With PBE+U, we obtain for Rb3MnF6 [I4/mmm, #139] a max. atomic spin moment m_s of 3.775 Bohr magnetons.

Calculations on Lu2GaAlO6 [R3, #146] with PBE yield a total (electronic + ionic) dielectric constant of 15.6.

Calculations on beta-chromium orthophosphate with PBE+U yield a ΔE_f of -2.58 eV per atom.

With r²SCAN, we obtain for ScAlO3 [R32] (remark: doubtful) a m_h* (harmonic average over directions) of 1.732 m_e.

Calculations on InGa2AlSb4 [Pmm2] (-2.4% biaxial strain in the (001) plane) with PBEsol (remark: doubtful: the gap is so narrow that the bands may be inverted) yield an electron effective mass m* of 0.02 m_e.

Calculations on K2VSi3O9 [R3, #146] with r²SCAN yield a max. atomic spin moment m_s of 1.080 Bohr magnetons.

With PW91, we obtain for rock-salt InN [Fm-3m] (+0.8% biaxial strain in the (001) plane) a mean atomic volume of 13.1 Å³ per atom. When unstrained InN (P63mc) is measured, the volume is 15.39 Å³/atom (diffraction).

Calculations on CoPt2Fe [Pmmm, #47] with PBE yield a ΔE_f of -0.16 eV per atom.